At the DFT-HSE06 level, InGa2B2As5 (Imm2, no. 44) shows a calculated energy gap of 0.7 eV.
At the HSEsol level, SnZnNa2Se4 (I-42m, no. 121) (I-42m order with 33% unlike pairs) shows a calculated energy gap of 1.1 eV.
According to DFT-r2SCAN, Cr6TiGe6 (P6/mmm, no. 191) has a calculated energy gap of 0.0 eV.
According to TASK, half-Heusler BiNiY (-2% biaxial strain in the (001) plane) has a calculated energy gap of 0.4 eV.
At the HSE06+D3 level, Sn6H16O4P2 (P-1) (+0.75% biaxial strain in the (100) plane) shows a calculated energy gap of 3.6 eV.
According to PBE0, C11H6ClO3P (P-1, no. 2) (at 1.5 GPa) has a calculated energy gap of 3.9 eV.
At the DD-RSH-CAM level, B4P3As (I-42m) (-3% uniaxial strain along [001], other dimensions held) shows a calculated energy gap of 1.4 eV.
According to DFT-r2SCAN, MnTiO3-II (-2.4% biaxial strain in the (0001) plane) has a calculated energy gap of 1.4 eV.
At the DFT-HSE06 level, LaSF (P6_3/mmc, no. 194) shows a calculated energy gap of 2.8 eV. In the lab, LaSF (P4/nmm) shows a band gap of 2.71 eV (powder, diffuse reflectance).
At the DFT (LDA) level, FeIr6Al (P4/mmm) (spins up-up-down) shows a calculated energy gap of 0.0 eV.
At the HSE12s level, Pb3O4 (Pbam) (-1% biaxial strain in the (001) plane) shows a calculated energy gap of 2.0 eV. Measurements on unstrained Pb3O4 (red lead, P42/mbc) find a band gap of 2.14 eV.
According to DFT-r2SCAN, Ni2Pt3Fe2 (I4mm, no. 107) has a calculated energy gap of 0.0 eV.
According to DFT (LDA), Ga2Co2Ir2MnHf (P-4m2, no. 115) has a calculated energy gap of 0.0 eV.
According to PBEsol+DMFT, TiRu4In (F-43m) has a calculated energy gap of 0.0 eV.
At the optB88-vdW level, ordered Ga0.8Al0.2P (I-4m2, no. 119) (at 6 GPa) shows a calculated energy gap of 1.5 eV.
At the DFT-PBEsol level, Li4BaAs2 (R-3m, no. 166) shows a calculated energy gap of 0.6 eV.
According to DFT (LDA), BiGaCo2Nb2 (I-42d, no. 122) has a calculated energy gap of 0.9 eV.
According to DFT-HSE06, Fe4GdBaO7 (I-4, no. 82) has a calculated energy gap of 0.0 eV.
According to M08-SO, CuSrSF (P4/nmm, no. 129) (-3.6% uniaxial strain along [001]) has a calculated energy gap of 5.5 eV. In the lab, unstrained CuSrSF (P4/nmm) shows a band gap of 3.1 eV.
At the vdW-DF-C09 level, CoTa7 (Im-3m, no. 229) shows a calculated energy gap of 0.0 eV.
At the PBEsol+DMFT level, NiPtF2 (R-3m, no. 166) (+2.4% biaxial strain in the (0001) plane) shows a calculated energy gap of 0.0 eV.
At the DFT (LDA) level, Li2BaSiO4 (I-42m) shows a calculated energy gap of 4.6 eV.
At the DFT-r2SCAN level, Cu2MoZr5 (I4/mmm, no. 139) (on the lattice of Ti5MoCu2) shows a calculated energy gap of 0.0 eV.
At the optB88-vdW level, WC-type RuB (+1.6% uniaxial strain along [11-20]) shows a calculated energy gap of 0.0 eV.